At the DFT (PBE) level, Bi1 Li2 N4 Ta1 (No. 12) (remark: doubtful) shows a N(E) within ~0.2 eV of EF of 0.221 states/eV per atom.

At the DFT (PBE) level, CuAu-type NiPt (spins ferromagnetic) shows a N(E) within ~0.4 eV of EF of 1.466 states/eV per atom, a DOS spin polarization near EF of -34.45 % and a maximum local spin moment of 0.659 Bohr magnetons. Experiment gives Ni0.5Pt0.5 (alloy, Fm-3m) an ordered moment of 0.28 μB (for Ni, magnetic diffuse neutron scattering).

At the GFN1-xTB (tight binding) level, Ga2AlAs3 (Cc) shows a bulk modulus B of 59 GPa.

According to DFT (r2SCAN), hexagonal InGaO₃ (No. 194) has a ρ of 6.667 g/cc, a mean distance to the closest neighbouring atom of 1.992 angstrom, an a of 3.329 angstrom, a c-axis lattice parameter of 12.07 angstrom and a d_avg (O site to first-shell neighbours) of 2.077 angstrom. Experimentally, it has a = 3.31, c = 12.039 Å (diffraction).

At the SevenNet-l3i5 (machine-learned potential) level, CsCl-type RbCl (+1.2% uniaxial strain along [110]) (remark: without LO-TO splitting) shows a highest optical phonon frequency at Γ of 91 cm^-1. Measurements on RbCl (Fm-3m) find a highest zone-centre phonon of 118 cm⁻¹ (film, far-infrared transmission).

At the DFT (r2SCAN) level, Co2 Ru1 Si3 (No. 123) shows a N(E) within ~0.2 eV of EF of 0.471 states/eV per atom.

At the DFT (PBEsol) level, L12 NbCo₃ shows a single-crystal elastic constant C44 of 181.5 GPa, a Poisson's ratio (Voigt–Reuss–Hill average) of 0.263, a longitudinal acoustic velocity (polycrystalline average) of 6.878 km/s, an aggregate shear-wave velocity VS of 3.903 km/s and a ΘD (elastic) of 572.3 K.

At the DFT (PBEsol) level, Ga2 Ta3 (No. 127) shows a ρ of 13.85 g/cc, a mean distance to the closest neighbouring atom of 2.560 angstrom, an a of 6.858 angstrom, a c-axis lattice parameter of 3.480 angstrom and a d_avg (Ta site to first-shell neighbours) of 2.815 angstrom.

At the DFT (PBEsol) level, Nb1 S2 Te2 W1 (No. 156) (+1.6% uniaxial strain along [1-100]) shows a N(E) within ~0.2 eV of EF of 0.635 states/eV per atom.

At the PBE0 level, Pb2TiSnO6 (I4mm) shows a calculated minimum direct energy gap of 4.010 eV.

According to HSE06@PBE, SnGe3S2Se2 (Imm2) has a calculated minimum direct energy gap of 0.687 eV.

At the DFT (PBEsol) level, Al1 Ga1 P2 (No. 115) (-3% biaxial strain in the (001) plane) shows a (001) out-of-plane strain of 2.820 %.

According to HSEsol, As1 Ga1 In1 Sb1 (No. 156) has a calculated minimum direct energy gap of 0.364 eV.

According to rVV10, Mo2 S10 Sn2 Zr1 (No. 164) has a volume of 21.4 Å3/atom.

According to DFT (r2SCAN), an atomically thin sheet of Nb2 Se1 Te3 (-0.8% uniaxial strain along a shortest lattice vector) has a N(E) within ~0.2 eV of EF of 0.685 states/eV per atom, an E_strain of 0.808 meV/atom and an in-plane uniaxial stress (+ tensile, − compressive) of -0.592 N/m.

According to SevenNet-l3i5 (machine-learned potential), Al1 Lu4 Nb1 O10 (No. 9) (-1.2% biaxial strain in the (100) plane) has an E_strain of 1.853 meV/atom and a direction-averaged in-plane stress σip (positive for tension) of -1.753 GPa.